{"formula": "As8Te3", "sg": "No. 166", "xc": "r2SCAN+rVV10", "shear modulus μ [GPa]": 27, "Young's modulus (Y) [GPa]": 65}
{"formula": "HfVP", "sg": "No. 62", "case": "(001) surface", "xc": "r²SCAN", "work function φ [eV]": 4.0}
{"formula": "Sc2Hf3N4", "sg": "P-3m1", "xc": "r²SCAN", "shear modulus μ [GPa]": 145, "Young's modulus (Y) [GPa]": 355}
{"formula": "Ag2CdGeS4", "sg": "No. 33", "xc": "HSE06", "calculated bandgap [eV]": 2.0, "lab value": "band gap 2.32 eV (UV/vis/NIR diffuse reflectance)"}
{"formula": "NiCu47Sn16", "sg": "No. 8", "xc": "r²SCAN", "enthalpy of formation [eV/atom]": 0.0}
{"formula": "Hf4ZrC4", "sg": "No. 87", "case": "(001) surface", "xc": "the study of adsorption in HSE06 (starting from r2SCAN's structures)", "HSE06 adsorption energy of CO [eV]": -3.052}
{"formula": "AgPtO2", "sg": "P2/m", "xc": "DD-r2SCANH with spin-orbit coupling", "calculated bandgap [eV]": 1.5}
{"formula": "Hf2Al3C4", "sg": "No. 194", "case": "(0001) surface", "xc": "the study of adsorption in HSE06 (starting from r2SCAN's structures)", "energy of chlorine adsorption with the Heyd–Scuseria–Ernzerhof (HSE06) functional [eV]": -2.58, "HSE06 adsorption energy of NH3 [eV]": -1.40, "HSE06 adsorption energy difference E_ads(Cl) − E_ads(NH3) [eV]": -1.18}
{"formula": "Pb3ZrTi2O9", "sg": "No. 25", "case": "N atom occupying an O lattice site", "xc": "the study of a defect (r2SCAN, against HSE06's band edges)", "ΔE_f of the defect at midgap under optimal growth conditions for its formation [eV]": 2.52}
{"formula": "CuIn3Sb2Te2", "sg": "No. 115", "xc": "r2SCANh", "calculated bandgap [eV]": 0.6}
{"formula": "Ag2ZnSnTe3S", "sg": "No. 8", "case": "interstitial Mg", "xc": "the study of a defect in HSE06 (with r2SCAN+rVV10's lattice and size correction)", "donor level below the CBM (HSE06) [eV]": 0.33, "distance of the deepest charge transition level from the closer band edge, calculated with HSE06 [eV]": 0.23}
{"formula": "Cu(NH3)2(C2N3)2", "sg": "P21/c", "xc": "rev-vdW-DF2", "remark": "the magnetic order is undecided", "net spin moment [μ_B/atom]": 0.0}
{"formula": "CaMnCl4", "sg": "No. 88", "xc": "r2SCAN+U+rVV10", "volume [Å³ per atom]": 24}
{"formula": "HgGeSb2", "sg": "No. 122", "case": "(102) surface", "xc": "r2SCAN+rVV10", "surface energy σ [J m⁻²]": 0.5}
{"formula": "Li6HfZr2N6", "sg": "No. 162", "xc": "r²SCAN", "net spin moment [μ_B/atom]": 0.0}
{"formula": "RhCu2", "sg": "No. 164", "case": "(01-11) surface", "xc": "r²SCAN", "surface energy σ [J m⁻²]": 1.7}
{"formula": "PbTiS2", "sg": "No. 166", "xc": "r²SCAN", "volume [Å³ per atom]": 23}
{"formula": "hexagonal FeInO3", "xc": "r2SCAN+U", "enthalpy of formation [eV/atom]": -1.8}
{"formula": "PtBrCl", "sg": "No. 166", "xc": "r2SCAN+rVV10", "shear modulus μ [GPa]": 5, "Young's modulus (Y) [GPa]": 14}
{"formula": "Te4O9", "sg": "No. 148", "xc": "r2SCAN+rVV10", "interlayer slip barrier per unit area [meV/Å^2]": 18.37, "interlayer sliding barrier (at the harder gap if there are two) [meV/Å^2]": 18.37}
{"formula": "YFeSi2", "sg": "No. 63", "xc": "r²SCAN", "net spin moment [μ_B/atom]": 0.0}
{"formula": "Fe3Co", "sg": "No. 123", "case": "P at infinite dilution", "xc": "r²SCAN", "dissolution energy of phosphorus [eV]": -0.51, "enthalpy of dissolution per P atom at saturation [eV]": 0.48, "misfit volume of P [Å^3]": 1.0}
{"formula": "Ti8C4N3", "sg": "No. 12", "case": "(001) surface, sites: 1", "xc": "RPA, on RPBE's structures", "O adsorption energy (RPA) [eV]": -3.18}
{"formula": "Bi2Sb2S3", "sg": "No. 166", "xc": "r2SCAN+D4", "net spin moment [μ_B/atom]": 0.0}